RbHgAlF6 in P312
functional: SevenNet-l3i5 (machine-learned potential)
average volume per atom: 18.4 Å3/atom

RbIrS2 in R-3m
functional: vdW-DF3-opt1
average volume per atom: 20.6 Å3/atom

Na2TlCl3 in No. 71
functional: PBEsol
average volume per atom: 25.7 Å3/atom

ZrSn2S4Se2 in No. 156, -1.5% uniaxial strain along [11-20]
functional: MACE-MPA-0+D3(BJ) (machine-learned potential)
average volume per atom: 22.7 Å3/atom

HfW2O8 in P-3m1
functional: r2SCAN+rVV10
remark: doubtful: it relaxed to a cell whose proportions differ from the given one's by over 8%
average volume per atom: 15.4 Å3/atom

ScAg2Sb in No. 123
functional: PET-OMAD-S (machine-learned potential)
average volume per atom: 19.4 Å3/atom

perovskite LaLuO3, +2% biaxial strain in the (001) plane
functional: r2SCAN
average volume per atom: 15.0 Å3/atom

Al6Si5 in No. 167, -0.8% biaxial strain in the (0001) plane
functional: MS-B86bl
average volume per atom: 19.1 Å3/atom

MgIrCuAl in No. 216
functional: MACE-MPA-0 (machine-learned potential)
average volume per atom: 14.2 Å3/atom

RbBa2SbO in No. 123
functional: MACE-MPA-0 (machine-learned potential)
average volume per atom: 32.4 Å3/atom

SrCaF4 in No. 123
functional: PET-MAD-S 1.6+D3(BJ) (machine-learned potential)
average volume per atom: 14.7 Å3/atom

CuAgMnSiTe4 in No. 82
functional: HSE06
average volume per atom: 29.3 Å3/atom

HfPdSi in No. 62
functional: PBEsol
average volume per atom: 15.7 Å3/atom
measured: volume = 16.05 Å³/atom (diffraction)

PtHg2Zn3 in No. 123
functional: SG4
average volume per atom: 16.6 Å3/atom

AuAl in No. 221
functional: MS2
average volume per atom: 15.9 Å3/atom

CuSc2InN in No. 123
functional: MACE-MPA-0 (machine-learned potential)
average volume per atom: 15.9 Å3/atom